Calculated properties

ordered W$_{0.25}$Mo$_{0.75}$Se$_{2}$ [P$\bar{6}$m2] by r²SCAN+D3(BJ) → volume 20.5 Å³ per atom
C20H16Br2 [P-1], +1.5% biaxial strain in the (001) plane by r²SCAN+D3(BJ) → volume 10.5 Å³ per atom [expt.: unstrained C20H16Br2 (P-1): volume = 10.60 Å³/atom (133 K, diffraction)]
Rh$_{4}$P$_{4}$Se$_{3}$S [R3] by DFT-HSE06 → computed smallest direct gap 2.243 eV, hole mass (harmonic mean over directions) 0.335 m_e
Mn2Ga3 [P4/m], spins ferromagnetic by DFT (LDA) → density of states within about 0.4 eV of the Fermi level 0.641 states/eV per atom, spin polarisation near the Fermi level -21.79 %, largest spin moment on one atom 2.226 μB
GeZrTi$_{2}$O$_{8}$ [P422] by SevenNet-l3i5 (machine-learned potential) → volume 10.2 Å³ per atom
In$_{2}$CaGeO$_{6}$ [R3], R3 order with 60% unlike pairs by MACE-MPA-0 (machine-learned potential) → bulk modulus 96 GPa
FeCaOTe [P2$_{1}$/m], +1% biaxial strain in the (001) plane by PET-OMat-S (machine-learned potential) → energy relative to the unstrained cell 1.880 meV/atom, mean in-plane stress, positive in tension 1.456 GPa
ordered SnSe$_{0.5}$S$_{1.5}$ [Pmc2$_{1}$], on the lattice of Pb2SeS3 by DFT-PBEsol → density of states within about 0.4 eV of the Fermi level 0.103 states/eV per atom